Compound; Symmetry; Case; Functional; Remark; Electron affinity χ [eV]; experiment
hydrophilite (calcium chloride); -; (001) surface, 10.3 Å thick; r2SCAN; -; 1.34; -
Al2NP; R3m; (11-20) surface, 10.3 Å film; PBE+D3; -; 4.07; -
(112̄0)-oriented Ga₃P₂As surface; #156; 7.8 Å thick; PBEsol; -; 4.17; -
(101̄0)-oriented α-gallium(III) nitride surface; -; 11.0 Å thick; PBEsol; -; 4.11; electron affinity 4.06 eV ((10-10) face, scanning tunnelling spectroscopy in vacuum)
(101̄1)-oriented ilmenite-type LN surface; -; 8.7 Å thick; PBE; -; 3.64; LiNbO3 (R3c): electron affinity 1.5 eV
CuPt-ordered InGaSb2; R3m; (11-20) surface, 6.8 Å film; PBE; -; 4.43; -
bismuth(III) telluride; #166; sheet, thickness 1 layer; LDA; -; 4.50; Bi2Te3 (R-3m): electron affinity 5.2 eV
SnSSe; #11; sheet, thickness 1 layer; HSE06@PBE; -; 4.96; -
(110)-oriented zinc blende scandium mononitride surface; -; 10.3 Å thick; PBE; -; 2.08; -
2H-WSSe; -; sheet, 3 layers thick; LDA; doubtful; 5.45; -
(111)-oriented vacancy-ordered double perovskite cesium hexachlorotellurate surface; -; 6.0 Å thick; PBEsol+D3; -; 3.46; -
low quartz (silicon dioxide); -; (0001) surface, 7.4 Å thick; PBE; -; 4.91; SiO2 (amorphous): electron affinity 0.9 eV (300 K, approximate)
(112̄0)-oriented Zn₂CaP₂ surface; #164; 6.0 Å thick; HSE06; -; 3.19; -
In3Ga2As4Sb; Imm2; (100) surface, 4.2 Å film; PBEsol; -; 3.98; -
(001)-oriented Sc₂AlN₃ surface; #139; 6.5 Å thick; PBE; -; 2.23; -
(110)-oriented zinc blende aluminium phosphide surface; -; 7.7 Å thick; PBE; -; 4.40; -
ZrO2; P42/nmc; (100) surface, 9.1 Å film; PBEsol; -; 2.27; ZrO2 (phase not stated): electron affinity 2.5 eV
corundum-type In2O3; R-3c; (0001) surface, 7.4 Å film; RPBE; -; 4.93; In2O3 (Ia-3): electron affinity 4.45 eV
TiIrO4; P21/c; (010) surface, 9.7 Å film; PBE+U; -; 6.13; -
cesium chloride; -; (110) film, ≈14 Å thick, Cl → F substitution at the outermost Cl sites; PBEsol; -; 0.68; -
(110)-oriented BiSrBaCl surface; #123; 9.9 Å thick; HSE06; -; 2.54; -
germanium monotelluride; -; (11-20) film, ≈8 Å thick, Ge → Pb substitution at the outermost Ge sites; PBE; -; 3.63; -
(101̄0)-oriented aluminium sulfide surface; #167; 3.5 Å thick; PW91; -; 3.39; -
(112̄0)-oriented LuRbSe₂ surface; #166; 8.3 Å thick; HSE06@PBE; -; 2.03; -
In₄Br₃Cl; -; sheet; PBEsol; -; 2.66; -
HfSSe; #10; sheet, 4 layers thick; PBEsol; -; 5.37; -
(112̄0)-oriented Zn₂HgCd₂S₅ surface; #160; 8.1 Å thick; PBE; -; 4.43; -
(100)-oriented Zn₃STe₂ surface; #119; 6.3 Å thick; HSE06; -; 3.46; -
antimony triselenide; #62; sheet, thickness 1 layer; HSE06@PBE; -; 4.12; Sb2Se3 (Pnma): electron affinity 4.15 eV
monoclinic InSe; C2/m; sheet, 2 layers; PBEsol+D3; -; 4.08; InSe (layered, R3m): electron affinity 4.45 eV (few layers)
(100)-oriented Zr₄HfO₁₀ surface; #87; 8.0 Å thick; LDA; -; 3.60; -
(112̄0)-oriented AlGaN₂ surface; #156; 7.9 Å thick; PBE; -; 3.50; -